Sc$_6$BiSe$_5$ in C2/m by r2SCAN -> volume 21.4 Å³/atom
half-Heusler CuMgSb in F$\bar{4}$3m by r²SCAN+rVV10 -> volume 19.5 Å³/atom; vs measured: volume = 19.55 Å³/atom (diffraction)